DFT results

When Zr2PNI2 [P21/m] is calculated with r²SCAN+D4, the effective hole mass m_h* along the direction of smallest mass is 0.19 m_0, the maximum eigenvalue of the hole effective-mass tensor is 21.52 m_0, the separation ΔE between the top valence band and the next lower band at the hole band edge is 0.11 eV and the mean conduction-band effective mass parallel to the layers is 0.31 m_0. When cubic double perovskite lead magnesium tungstate is calculated with a calculation of effective masses (r²SCAN on HSE06's structure, without spin-orbit coupling), the average effective mass of holes is 0.53 m_0, the DOS effective mass of electrons m_de is 2.63 m_0, the electron effective mass in the lightest direction is 1.23 m_0, the largest principal value of the conduction-band effective mass tensor is 1.23 m_0, the CB to CB+1 separation ΔE at the CBM k-point is 0.00 eV and the hole density-of-states effective mass is 1.21 m_0. We ran DFT-r2SCAN on La3Ga2AlH18 [P-3] and found that its net magnetization is 0.00 μ_B/atom. We ran a calculation of effective masses (r²SCAN on HSE06+D3's structure, without spin-orbit coupling) on potassium tetrabromopalladate(II) [P4/mmm] and found that its larger m*_DOS of the two carrier types (r2SCAN) is 6.90 m_0. We ran DFT-HSE06 on 1T-Lu2CCl2 and found that its calculated E_g (direct) is 1.84 eV. When rhenium dioxide [P4/mmm] is calculated with DFT-r2SCAN, the volume is 10.9 Å3/atom. Experimentally, ReO2 (Pbcn) has a volume of 10.41 Å³/atom (diffraction). When D022 TaGa3 is calculated with r²SCAN with the coupling to phonons, the electronic specific heat coefficient γ calculated with r2SCAN is 1.76 mJ/(mol K²). When CdZnGe2O6 [R3] is calculated with a calculation of effective masses (r²SCAN on HSE06's structure, without spin-orbit coupling), the effective hole mass m_h* along the direction of smallest mass is 2.49 m_0, the maximum eigenvalue of the hole effective-mass tensor is 6.12 m_0, the separation ΔE between the top valence band and the next lower band at the hole band edge is 0.20 eV, the minimum energy separation to the next conduction band for states near the CBM is 3.85 eV, the smallest separation ΔE_min to the next band for near-edge hole states is 0.03 eV and the magnitude of the exchange splitting of the conduction band edge is 0.00 eV. When phosgenite-type lead bromocarbonate is calculated with r²SCAN+rVV10, the max. Brillouin FOM (n⁷p²/ρv) is 332.7 10⁻⁹ m² s/kg, the pressure dependence of the mean index of refraction d⟨n⟩/dP is 15.97 10⁻³ per GPa, the stress-optical constant C_max is 17.8 per TPa and the maximum acousto-optical figure of merit n⁶p²/(ρv³) for longitudinal sound waves is 21.22 10⁻¹⁵ s³/kg. When Li2GeBr4 [Fmm2] is calculated with DFT-r2SCAN, the density is 3.81 g/cm³, the energy relative to the most stable decomposition products is 36 meV/atom and the E_coh is 2.98 eV atom⁻¹. When NaSrSb [Pnma] is calculated with r²SCAN+rVV10, the volume is 31.6 Å3/atom. We ran r²SCAN+D4, averaged at 300 K on AlGeTe3 [R-3] and found that its average effective mass of holes is 0.46 m_0. When K4SiO4 [P21/c] is calculated with DFT-r2SCAN, the optical dielectric constant is 2.49, the minimum optical vibrational frequency is 40 cm^-1, the highest zone-centre vibrational frequency including the LO shift is 919 cm^-1 and the ν(K) for oscillation in unison with its own images is 149 cm^-1. When sodium tetrafluoroantimonate [P2/c] is calculated with DFT-r2SCAN, the ΔH_f is -2.63 eV atom⁻¹. When nickel ditelluride [C2/c] (non-spin-polarized) is calculated with r²SCAN+rVV10, the ΔH_f is -0.03 eV atom⁻¹. Measurements on NiTe2 (P-3m1) find a formation enthalpy of -21 kcal/mol (298 K). We ran HSE06, on the structure from r²SCAN+rVV10 on lithium disilicate [Ccc2] and found that its ε_∞ (HSE06) is 2.37.